Computed values

r2SCAN+D3(BJ) gives an atomically thin sheet of PbCdI4 (C2/m) (1 monolayer) a theoretical band gap of 2.70 eV.
HISS+SOC predicts that Ba2MgAsSb (Cmc21) has a theoretical band gap of 1.49 eV.
HSE06 gives the Cs2Sb2Al2O7(10-10) surface (P-3m1) (9.9-Å-thick slab) a theoretical band gap of 2.08 eV.
rVV10 predicts that a sheet of AgCrP2S6 (P2/c) (1 layer) (remark: not the ground state) has a theoretical band gap of 1.01 eV. Experiment gives bulk AgCrP2S6 (P2/c) an optical gap of 1.32 eV (300 K, absorption onset from transmission and reflection).